Compound, Symmetry, Case, Method, Remark, Result, expt.
LiBS2, R3m, at 4 GPa, PBE0@PBE, -, calculated lowest direct band-gap energy E_dir 3.065 eV, -
Mo2TiSe6, P-3m1, -, HSEsol, -, calculated VBM–CBM gap 0.00 eV, -
ordered Si0.5Ge2.5N4, Pm, under biaxial strain of +1% in the (001) plane, DFT-LDA, -, average electron effective mass 0.30 m₀, -
Ni4Ag3In3, P2/m, under biaxial strain of +2.25% in the (100) plane, MACE-MPA-0 (machine-learned potential), -, E_strained − E_unstrained 8.806 meV atom⁻¹; average in-plane stress (tensile positive) 3.474 GPa, -
Al4AsN3, P-43m, -, GGA-PBEsol, -, volume per atom 13.0 Å^3/atom, -
NbMo2N3, P-6m2, -, PET-MAD-S 1.6 (machine-learned potential), -, Debye temperature from elastic constants 689.0 K, -
KYSn2O6, P4/mmm, with the lattice vectors of KYTi2O6, GGA-PBEsol, -, average nearest-neighbor distance ⟨d_NN⟩ 2.071 Å; average distance from the Sn site to its 6 nearest neighbors 1.945 Å, -
Ba2TiSnO6, P4mm, "+2% (001) biaxial strain, out-of-plane dimension fixed", GGA-PBE, -, average nearest-neighbor distance ⟨d_NN⟩ 2.177 Å; minimum first-shell coordination distance d_min of Ba 2.912 Å; distance from barium to the furthest atom in its first coordination sphere 3.020 Å, -
Fe13Co3, P4/mmm, under biaxial strain of +3% in the (001) plane, SevenNet-0 (machine-learned potential), -, volume per atom 11.8 Å^3/atom, -
ordered In0.5Ga0.5S, R3m, -, GW (G0W0@PBEsol), -, calculated lowest direct band-gap energy E_dir 1.827 eV, -
ordered InAs0.5Sb0.5, P-4m2, -, HSE06 hybrid DFT, -, calculated VBM–CBM gap 0.00 eV, "InAs0.5Sb0.5 (alloy, zinc blende, F-43m): band gap 0.11 eV (film, 5 K, magneto-infrared transmission)"
ordered Ta0.5Nb0.5C, P-6m2, at 3 GPa, r2SCAN+rVV10, doubtful, DOS at E_F 0.361 states/eV per atom; avg. Fermi velocity v_F 4.650 10⁵ m/s, -
hcp Ru, -, under biaxial strain of +1% in the (0001) plane, GFN1-xTB (tight binding), -, E_strained − E_unstrained 4.129 meV atom⁻¹; average in-plane stress (tensile positive) 4.395 GPa, -
ZrSiO4, F-43m, -, RPBE, -, frequency of the lowest Γ-point optical mode (negative values denote imaginary frequencies) 42.99 1/cm, -
ordered Hf0.75Ti0.25O2, P-4m2, -, GGA-PBE, -, calculated lowest direct band-gap energy E_dir 2.381 eV, -
Ta7Cr3B8, P6/mmm, -, GGA-PBE, -, largest local magnetic moment (spin contribution) 0.000 μB, -
ZrNiGe2, Pmn2_1, under biaxial strain of +1.5% in the (001) plane, GGA-PBE, -, distance from nickel to the furthest atom in its first coordination sphere 2.502 Å; out-of-plane strain ε_⊥ for the (001) orientation -1.116 %, -
K2Li2GeSe4, Fddd, -, GGA-PBE, -, calculated lowest direct band-gap energy E_dir 1.351 eV, -
KCaCO3F, P-6m2, under biaxial strain of +1% in the (0001) plane, vdW-DF-cx, -, average electron effective mass 0.60 m₀, -
NaCuSe, P4/nmm, -1.2% uniaxial deformation along [110], HSE06 hybrid DFT, -, calculated VBM–CBM gap 1.26 eV, -
ordered Mg0.5Zn0.5Se, P6_3mc, "+3.6% (0001) biaxial strain, out-of-plane dimension fixed", DFT-LDA, -, calculated VBM–CBM gap 1.23 eV, -
HfNiSi4, R-3m, -, GGA-PBE, -, electronic density of states near the Fermi level (within about 0.2 eV) 0.326 states/eV per atom, -
CoAg, P-6m2, "-3.6% uniaxial strain along [11-20], other dimensions held", SevenNet-0 (machine-learned potential), -, E_strained − E_unstrained 15.61 meV atom⁻¹; uniaxial stress σ (positive in tension) -10.42 GPa, -
In3PAsSb, P3m1, -, MACE-MPA-0 (machine-learned potential), without LO-TO splitting, ω_max(Γ) 293 1/cm, -